Calculated properties

DFT-PBEsol run on Cs₂CuF₄ [I4/mmm], at 2 GPa finished: net magnetization = 0.14 μB/atom
DFT-r2SCAN run on NaNbS₃ [R3c] (remark: doubtful: the cell is unstable against strain in DFT) finished: c11 = 85.67 GPa, c12 = 45.92 GPa, c13 = 31.89 GPa, c33 = 62.36 GPa, c44 = 0.12 GPa
PET-OMat-S (machine-learned potential) run on wurtzite AlSb, +1% biaxial strain in the (10-10) plane finished: strain energy per atom = 1.859 meV per atom, half-trace of the in-plane stress tensor (compression negative) = 0.950 GPa
DFT-r2SCAN run on Sr2HfTiO6 [Amm2], +1.5% shear strain between [001] and [100] (remark: doubtful) finished: harmonic average of the effective mass of holes over crystal directions = 1.355 m_e
MACE-MPA-0 (machine-learned potential) run on CdInAlO4 [Imma] finished: incompressibility = 142 GPa
PET-OMAD-S (machine-learned potential) run on TaVSe5 [Pm], at 9 GPa finished: mean atomic volume = 18.5 Å³ per atom
PET-OMAD-S (machine-learned potential) run on CdZnSeTe [P3m1], +2.4% uniaxial strain along [11-20], other dimensions held finished: minimum optical phonon frequency ω_min at the Γ point (imaginary modes negative) = 36.98 cm⁻¹
WC run on Nb2Zr2TiN5 [R-3m] (remark: doubtful: the k-mesh, or the interpolation on it, may be too coarse) finished: density of states N(E) averaged over approximately EF ± 0.2 eV = 0.358 states/eV per atom
PET-MAD-S 1.6+D3(BJ) (machine-learned potential) run on MoSe₂, atomically thin sheet finished: minimum optical phonon frequency ω_min at the Γ point (imaginary modes negative) = 159.7 cm⁻¹
DFT-PBEsol run on MnPtGa [F4̄3m] (remark: not the ground state) finished: mean atomic volume = 17.1 Å³ per atom [lab value: MnPtGa (P63/mmc): volume = 15.08 Å³/atom (diffraction)]
DFT-PBEsol run on CdZnGa4O8 [F-43m], +2.4% uniaxial strain along [110] (remark: doubtful) finished: harmonic average of the effective mass of holes over crystal directions = 1.987 m_e
DFT-PBE run on Cu3Au-type Nb₃Si finished: enthalpy of formation = -0.25 eV atom⁻¹